Compound; Symmetry; System; Method; Remark; Result; experimental value
rhombohedral Hf4Co7Ge3Si3; R3m; -; r2SCAN; -; "unit-cell parameter a 10.90 Å; length of lattice vector c 6.689 Å"; -
La3NbO7; Pnma; Sr substituting for La (6-fold site), 1 in 12; RS-DDH; doubtful: the k-mesh, or the interpolation on it, may be too coarse; "calculated largest energy gap near the Fermi level 4.149 eV; calculated highest occupied to lowest unoccupied eigenvalue gap 0.136 eV"; undoped La3NbO7 (phase not stated): band gap = 3.9 eV (powder)
YPdZn; P-62m; -; PET-MAD-S 1.6 (machine-learned potential); -; average volume per atom 19.5 Å³/atom; -
tetragonal intermetallic SrPtAgGa2; P4/nmm; -; PET-OMat-S (machine-learned potential); -; "VRH shear modulus G 15.70 GPa; E_VRH 43.92 GPa; C11 110.7 GPa; C12 37.74 GPa; C13 67.50 GPa; C33 86.14 GPa"; -
tetragonal intermetallic TiTa2Mo3; P4/mmm; neutral titanium vacancy, 24-atom host supercell; PBEsol; -; N(E) within ~0.4 eV of EF 1.044 states/eV per atom; -
rhombohedral strontium manganese fluoride SrMnF6; R-3m; -; HSE06; -; "hole eff. mass (directional harmonic avg.) 2.746 m₀; largest atomic spin magnetic moment 2.670 Bohr magnetons"; -
orthorhombic lanthanum niobium oxide LaNbO4; Cmc21; -; r2SCAN; -; calculated band-gap energy 3.41 eV; LaNbO4 (C2/c): optical gap = 4.35 eV (from a fit that allows for excitons, at an unstated temperature, by diffuse reflectance, on a powder)
cubic lanthanum aluminum oxide La3AlO; Pm-3m; -; OFR2; -; N(E) within ~0.4 eV of EF 0.705 states/eV per atom; -
trigonal cadmium mercury sulfide Cd2HgS3 (11-20); P3m1; 6.2 Å slab; r2SCAN; -; "mean NN distance 2.492 Å; slab thickness between the outermost nuclei 4.529 Å; shortest interatomic distance 2.462 Å"; -
MgGaAlSe2STe; P1; -; PBEsol; -; CBM effective mass 0.22 m₀; -
monoclinic molybdenum ruthenium germanide MoRuGe4; P21/m; -; r2SCAN; -; shortest interatomic distance 2.529 Å; -
Hf2VS3Se3; P1; neutral S-on-Hf antisite (next to 4 S and 2 Se), 36-atom cell; rVV10; -; "average outward breathing displacement of the defect's nearest neighbours 0.001 Å; greatest distance moved by any host atom 0.295 Å"; -
In3SbSe2; I4/mmm; -; LDA; doubtful; N(E) within ~0.4 eV of EF 0.307 states/eV per atom; -
HfZrS2Se2; -; sulfur-site arsenic (next to 2 Hf and 1 Zr) in a sheet, substitution level 1/12; PBEsol; -; "calculated largest energy gap near the Fermi level 0.428 eV; calculated highest occupied to lowest unoccupied eigenvalue gap 0.000 eV"; -
tetragonal Pt5NiGeSi2; I-4m2; -; r2SCAN; -; average volume per atom 15.4 Å³/atom; -
triclinic Sn4Si4C5Ge3; P1; neutral silicon vacancy (site 1 of 4), 32-atom host supercell; v2-sregTM; -; N(E) within ~0.4 eV of EF 0.153 states/eV per atom; -
monoclinic Sn7SiC4Ge4; Cm; -; PET-MAD-S 1.6 (machine-learned potential); -; "VRH shear modulus G 44.76 GPa; E_VRH 113.9 GPa; ω_max(Γ) of the simulation cell 671.9 1/cm; ΔH_mix relative to Si2CGe (Pmc21) and Sn2CGe (Pmc21) 4.641 meV/atom; Hill-averaged Poisson ratio 0.272; empirical Vickers hardness estimate 6.759 GPa"; -
rhombohedral barium molybdenum tungsten oxide Ba6MoWO12; R-3; -; PBEsol; -; average volume per atom 18.0 Å³/atom; -
trigonal strontium iron gallium oxide Sr3Fe2GaO9; P-3m1; iron-site zinc, substitution level 1/6; PBEsol; -; "N(E) within ~0.4 eV of EF 0.201 states/eV per atom; near-EF spin polarization -30.46 %; total spin moment per cell 15.02 Bohr magnetons; largest atomic spin magnetic moment 2.240 Bohr magnetons"; -
monoclinic GaAl4As2Sb3 (010); Cm; 4.2 Å slab; PBEsol; -; specific surface energy 0.56 J m⁻²; -
InGaSeTe; P3m1; sheet, 3 layers; PBEsol+D3; doubtful: the smearing may have much effect on the result; electron affinity (EA) 5.30 eV; -
monoclinic yttrium gallium germanide Y5GaGe3; Cm; -; r2SCAN; -; "mean nearest-neighbour distance of Ga 2.623 Å; mean nearest-neighbour distance of Ge 2.648 Å"; -
Ga14Se7Bi2Te12; P1; close pair; WC; doubtful: it includes the strain energy of another functional's geometry; pair interaction energy E_int (negative values indicate attraction) -0.196 eV; -
wurtzite MgTe; -; magnesium-site iridium, with 2.78% iridium; PBEsol; -; "total spin moment per cell 3 Bohr magnetons; largest atomic spin magnetic moment 1.363 Bohr magnetons"; -
Ag3Cu; -; (110) film, about 8 Å thick ({100} on the underlying cubic axes), with Zn for the outermost Ag; HSE12s; -; calculated band-gap energy 0.00 eV; -
trigonal scandium manganese germanide ScMnGe; P31m; neutral carbon interstitial, 27-atom supercell, referenced to the pure elements; HSE06; doubtful: it includes the strain energy of another functional's geometry; formation enthalpy 1.01 eV; -
Si3C; Cmcm; -; HSE06; -; N(E) within ~0.2 eV of EF 0.035 states/eV per atom; -
triclinic Rb2Sb2SSe3; P1; selenium-site bismuth (site 2 of 3), substitution level 1/12; HSE06; -; substitution energy E_sub 2.25 eV; -
rhombohedral intermetallic Ir3Zn2; R-3m; -; PET-OMAD-S (machine-learned potential); without LO-TO splitting; highest-frequency Γ mode without LO–TO splitting 248 1/cm; -
orthorhombic hafnium zirconium titanium arsenide Hf3ZrTi4As4; Amm2; -; r2SCAN; -; average volume per atom 17.3 Å³/atom; -
WAs2; C2/m; Ge substituting for As (6-fold site), 1 in 24; HSE06; -; N(E) within ~0.4 eV of EF 0.284 states/eV per atom; -
Sr3NiIrO6; R-3c; Al substituting for Ni, 1 in 4; HSEsol; -; "calculated largest energy gap near the Fermi level 1.555 eV; calculated highest occupied to lowest unoccupied eigenvalue gap 0.403 eV; total spin moment per cell 9 Bohr magnetons; largest atomic spin magnetic moment 1.717 Bohr magnetons"; -